First-principles data

We ran DFT-PBEsol on ordered KBr0.75Cl0.25 [Pm-3m] and found that its average ε_∞ is 2.555, its n_∞ (orientational average) is 1.599 and its refractive index difference n_e − n_o is 0.000. When a 2D sheet of beta-GaTe (2-layer stack) is calculated with PBEsol+D3, the VBM depth below vacuum is 4.9 eV. When GaTe (C2/m) is measured, the ionisation energy is 4.95 eV. When Hf4CN3 [I4/mmm] is calculated with MACE-MPA-0 (machine-learned potential), the shear modulus (VRH average) is 173.0 GPa, the Young's modulus E in the Hill approximation is 435.0 GPa, the elastic stiffness c11 is 585.0 GPa, the elastic stiffness c12 is 167.9 GPa, the elastic stiffness c13 is 160.0 GPa and the elastic stiffness c33 is 545.2 GPa. We ran DFT-PBE on SnZrSrBaO6 [I-4] and found that its ΔE_f is -2.8 eV/atom. When Zr2Fe [I4/mcm] is calculated with DFT-r2SCAN, the lattice parameter a is 6.224 angstrom, the lattice parameter c is 5.749 angstrom, the density is 7.107 g/cc, the average nearest-neighbour interatomic distance is 2.697 angstrom and the shortest interatomic distance is 2.697 angstrom. Experimentally, it has a = 6.385, c = 5.596 Å (diffraction). We ran DFT-PBEsol on Au substituting for Ir in TaIrCo2 [P4/mmm] (1 in 8) (remark: doubtful: it includes the strain energy of another functional's geometry) and found that its substitution energy E_sub is 1.0 eV. We ran DFT (LDA) on a sheet of 2H-WTe2 [P63/mmc] (3 layers) and found that its directional harmonic mean hole mass ⟨1/m_h*⟩⁻¹ is 0.419 m_e. When ThCr2Si2-type Ru2BaAs2(101) (film thickness 7.8 Å) is calculated with DFT (LDA) (remark: doubtful: it includes the strain energy of another functional's geometry), the surface energy σ is 1.6 J m-2.